According to r²SCAN, TlTeS (space group P1) (ε_biax = +1.5% in the (001) plane) has a calculated minimum direct band gap of 1.165 eV.
At the r²SCAN level, Cd₂PbSe₂S₂ (space group Fmm2) shows a calculated minimum direct band gap of 0.834 eV.
According to HSE06, R-Nb2O5 (space group C2/m) has a calculated minimum direct band gap of 4.432 eV. Experimentally, Nb2O5 (orthorhombic, Pbam) has a band gap of 3.5 eV.
At the DD-r²SCANH level, wurtzite BP ((112̄0)-plane biaxial strain: +2.25%, cell clamped out of plane) shows a calculated minimum direct band gap of 3.340 eV. In experiments on BP (F-43m), the smallest direct gap is 4.25 eV (film, photo- and electroreflectance).
At the TASK level, Rb₂Mg₂AsBi (space group P4mm) shows a calculated minimum direct band gap of 2.555 eV.
According to DD-RSH-CAM+SOC, Ba₂MgSe₂I₂ (space group I4/mmm) has a calculated minimum direct band gap of 3.593 eV.
According to r²SCAN, ordered Cd₀.₅Mg₀.₅Se (space group P4/mmm) (remark: doubtful: the gap is so narrow that the bands may be crossed or inverted) has a calculated minimum direct band gap of 1.109 eV.
At the DD-RSH-CAM level, Rb₄OCl₂ (space group I4/mmm) shows a calculated minimum direct band gap of 3.738 eV.